Simulation summary

wurtzite aluminum nitride, +1.5% shear strain between [0001] and [1-100] by DFT (PBE) -> theoretical smallest direct gap 4.171 eV; vs observed: unstrained AlN (2H, P63mc): band gap = 6.2 eV (direct)
tetragonal hafnium silicate (I4_1md, No. 109), at 10 GPa by DFT (LDA) -> theoretical smallest direct gap 3.229 eV
ScBiSb2Te6, freestanding sheet, +0.5% biaxial strain in its plane by hybrid DFT (HSE06) -> theoretical smallest direct gap 1.636 eV
orthorhombic GeWO5 (Pmma, No. 51), +1.5% uniaxial strain along [100] by DFT (LDA) (remark: doubtful) -> density of states within about 0.4 eV of the Fermi level 0.171 states/eV per atom
perovskite potassium magnesium fluoride (Pm-3m, No. 221) by DFT (PBEsol) (remark: without LO-TO splitting) -> highest zone-center phonon frequency 467 cm-1; vs observed: highest zone-centre phonon = 498 cm⁻¹ (cubic perovskite, highest of three infrared-active f1u modes, infrared absorption)
cubic palladium (Fm-3m, No. 225) by MEAM (force field) -> volume 14.7 Å³/atom; vs observed: volume = 14.75 Å³/atom (diffraction)
tetragonal In2PAs (I-42d, No. 122), +1.5% uniaxial strain along [001] by PET-MAD-S 1.6 (machine-learned potential) -> volume 27.1 Å³/atom
monoclinic BeCd2ZnSe4 (Pm, No. 6) by DFT (PBEsol) -> hole mass (harmonic mean over directions) 0.266 m_e
macedonite (lead titanate) by DFT (PBEsol) -> formation energy -2.41 eV/atom; vs observed: formation enthalpy = -1191 kJ/mol (single crystal, 298 K, Knudsen effusion mass spectrometry with DSC heat capacities)
tetragonal K2TaBiO6 (P4/mmm, No. 123), at 10 GPa by revTPSS (remark: doubtful) -> density of states within about 0.2 eV of the Fermi level 0.069 states/eV per atom
orthorhombic CaCl2 (Pnnm) by DFT (r2SCAN) (remark: without LO-TO splitting) -> highest zone-center phonon frequency 250 cm-1
trigonal SiGe3O8 (P3m1, No. 156) by DFT (PBE) -> theoretical smallest direct gap 2.814 eV
hcp scandium (P6_3/mmc, No. 194), +2.25% biaxial strain in the (10-10) plane by DFT (r2SCAN) -> density of states within about 0.2 eV of the Fermi level 2.042 states/eV per atom, mean Fermi velocity 2.240 10⁵ m/s, energy relative to the unstrained cell 7.991 meV/atom, mean in-plane stress, positive in tension 2.123 GPa
hexagonal TaGeC2 (P6_3mc, No. 186), on the lattice of TaSiC2 by DFT (PBE) -> mean distance to the nearest neighbour 1.987 Å, mean distance from the Ge site to its 4 nearest neighbours 1.968 Å
orthorhombic SnSi3O8 (Fmm2, No. 42), at 4 GPa by DFT (LDA) -> mean electron effective mass 0.97 m_e
MnPtSb (F-43m) by DFT (r2SCAN) -> volume 20.0 Å³/atom; vs observed: volume = 19.81 Å³/atom (diffraction)
cubic BST50 (Fm-3m, No. 225), +1.5% biaxial strain in the (001) plane by MACE-MPA-0 (machine-learned potential) -> energy relative to the unstrained cell 5.553 meV/atom, mean in-plane stress, positive in tension 4.535 GPa
rhombohedral Cd2STe (R-3m, No. 166) by DFT (PBE) -> density of states within about 0.2 eV of the Fermi level 0.244 states/eV per atom, mean Fermi velocity 5.241 10⁵ m/s
trigonal CdHgSe2 (P3m1, No. 156), -4.5% biaxial strain in the (11-20) plane by PBE+D3 (remark: without LO-TO splitting) -> highest zone-center phonon frequency 194 cm-1
Sn3SiO8 (C2/m), +1% biaxial strain in the (001) plane, other dimensions held by DFT (r2SCAN) -> mean electron effective mass 0.24 m_e
tetragonal GeGa2Te4 (I-4m2, No. 119), at 4 GPa by PET-OMat-S (machine-learned potential) -> volume 26.3 Å³/atom
hexagonal MnZnSe2 (P-6m2, No. 187) by DFT (PBE) -> net magnetic moment 1.24 μB/atom
cubic Cr6SiAs (Pm-3, No. 200) by MACE-MPA-0 (machine-learned potential) -> formation energy -0.21 eV/atom
CoAgSn8 (C222) by RPBE -> theoretical band gap 0.00 eV